Computed values

tetragonal ordered Cd0.5Zn0.5S [P-4m2], P = 4.5 GPa; PBE; volume 21.5 Å³ per atom
WMoS3Se [Cm]; LDA; computed band gap 0.70 eV
orthorhombic NiPtW2 [Pmmm]; r2SCAN (remark: without LO-TO splitting); ω_max(Γ) 222 cm^-1
trigonal WZrN2 [P-3m1]; PBE (remark: doubtful: it includes the strain energy of another functional's geometry); formation energy per atom -0.86 eV per atom
Si2CGe [P3m1], -3% biaxial strain in the (0001) plane; PBE (remark: doubtful); strain energy per atom 18.42 meV/atom
monoclinic ordered Sn0.5Si0.5O2 [P21], +0.75% uniaxial deformation along [001]; PBEsol; a-axis lattice constant 5.255 Å; b 8.858 Å; c-axis length 5.333 Å; volumetric mass density 3.229 g/cc; average nearest-neighbor distance 1.677 Å; distance from oxygen to the closest atom in its first coordination shell 1.614 Å
orthorhombic AuSe2NbO7 [Cmcm], constrained to the AgSe2NbO7 lattice; LDA; computed direct band gap 0.831 eV
RbKSe3 [Cmc21]; PBEsol; conduction-band effective mass 0.54 m₀
zincblende CuBr, +3% isotropic strain within the (001) plane; PBEsol; volume 22.1 Å³ per atom; vs lab value: unstrained CuBr (F-43m): volume 23.09 Å³/atom (diffraction)
tetragonal Sr2K5As3 [I4/mmm]; PBE; formation energy per atom -0.58 eV per atom
AgI [Fm-3m]; PBE (remark: doubtful); static ε_r 24.6; vs lab value: AgI (sphalerite, F-43m): static permittivity 10
trigonal Al3CuNi [P3m1]; PBEsol; electronic density of states near the Fermi level (within about 0.2 eV) 0.198 states/eV per atom; orientationally averaged unscreened plasma frequency 5.713 eV; in-plane Drude plasma frequency 6.016 eV; Drude ħω_p (c-axis component) 5.053 eV; direction-averaged resistivity scaling figure of merit (ρ_0λ) 14.33 10⁻¹⁶ Ω m²; in-plane ρλ product 13.02 10⁻¹⁶ Ω m²